r2SCAN+U gives GdFeO3-type TiLaO₃ a volume of 12.6 Å3/atom. As measured, it has a volume of 12.52 Å³/atom (diffraction).
r2SCAN+U gives MgNiGeO4 (Imma) a max. AM spin splitting of 0.52 eV, an average altermagnetic spin splitting of 0.066 eV and an energy by which the lowest altermagnetic ordering is favored over its best non-AM competitor of 21.8 meV per magnetic atom.
r²SCAN predicts that AlGaLaH (I4₁md) has an E_form of -0.66 eV per atom.
HSE gives Cs₂O (Pnma) a computed minimum direct band gap of 2.06 eV. In the lab, Cs2O (R-3m) shows a smallest direct gap of 2.2 eV (powder, 4.2 K, optical absorption).
HSE06+D3 predicts that Hf2PTe2 (R-3m) has a volume of 22.9 Å3/atom.
r²SCAN gives Fe₃LiO₅ (P1) a volume of 12.7 Å3/atom.
r2SCAN+U+rVV10 predicts that double perovskite MnNiY₂O₆ has a maximum local moment m_max of 2.70 μB, a μ_0M_s of 0.54 T and an energy gain of the FM state over the most stable alternative spin configuration of 13 meV per magnetic atom. In the lab, MnNiY2O6 (P21/c) shows an ordered moment of 3.12 μB (for Mn, 10 K, neutron powder diffraction) and a saturation moment per atom of 0.497 μB (polycrystal, 5 K, magnetization up to 5 T).
r²SCAN gives BeCuSb (F4̄3m) a volume of 16.0 Å3/atom.
r²SCAN predicts that AuLaCa₂ (Pmn2₁) has a computed band gap of 0.00 eV.
r²SCAN gives Co₂SrP₂N (I4/mmm) (remark: the magnetic order is undecided) a maximum local moment m_max of 0.35 μB, a μ_0M_s of 0.08 T, a magnitude of the spin polarisation P at the Fermi energy of 44 % and an energy gain of the FM state over the most stable alternative spin configuration of 3 meV per magnetic atom.
r²SCAN predicts that Zr6CoHgSe (P-6) has a volume of 20.2 Å3/atom.
r²SCAN gives SnCsI₃ (C2/m) an E_form of -1.02 eV per atom.